First-principles data

Formula, Space group, System, Method, Remark, Result, experiment
AsBrCu2, "P3m1, trigonal", -, DFT-PBE, -, calculated energy gap 0.0 eV, -
zinc-blende indium(III) antimonide, -, -, DFT-PBEsol, without LO-TO splitting, top zone-centre optical mode 173 cm-1, "highest zone-centre phonon = 179.6 cm⁻¹ (zincblende, 300 K, polarized micro-Raman)"
InScN2, P3m1, on the lattice of InGaN2, DFT-PBEsol, -, incompressibility 214 GPa, -
Pt3S2Se4, "P-3m1, trigonal", uniaxial strain ε = -0.75% along [11-20], PBE+D3(BJ), -, average strain perpendicular to the loading direction 0.315 %, -
Co3GePtSi3, "Pm, monoclinic", -, DFT (r2SCAN), doubtful: it includes the strain energy of another functional's geometry, E_form -0.4 eV per atom, -
ordered Mo0.25W0.75S0.5Se1.5, -, two-dimensional (2D) nanosheet, HSE06@PBE, -, calculated lowest direct bandgap 2.046 eV, -
purple plague (AuAl2), "Fm-3m, cubic", -, DFT-PBEsol, -, Debye temperature from elastic constants 296.1 K, "Debye temperature = 192 K (from 197Au recoil-free fraction, Mössbauer recoil-free fraction)"
GeLaPt2Sn, "Pmm2, orthorhombic", uniaxial strain ε = +1.5% along [001], DFT-PBEsol, -, lattice parameter a 4.438 Å; length of lattice vector b 4.443 Å; lattice parameter c 10.50 Å; density 11.56 g/cc; ⟨dNN⟩ 2.709 Å; minimum first-shell coordination distance d_min of Ge 2.460 Å, -
yttrium chromite, "R-3c, rhombohedral", ε_biax = -0.5% in the (0001) plane, DFT-PBE, -, strain perpendicular to the (0001) plane 0.464 %, -
Mn3Sn2V3, "Amm2, orthorhombic", ε_biax = +1.6% in the (001) plane, SevenNet-l3i5 (machine-learned potential), -, ΔE vs. the undeformed cell 4.210 meV per atom; mean in-plane normal stress in the tension-positive convention 2.891 GPa, -
Cl6CsCuInRb, "F-43m, cubic", -, DFT (LDA), -, volume 24 Å3/atom, -
B2 RhY, "Pm-3m, cubic", at a pressure of 8 GPa, DFT (r2SCAN), -, volume 19 Å3/atom, RhY (Pm-3m) at ambient pressure: volume = 19.77 Å³/atom (diffraction)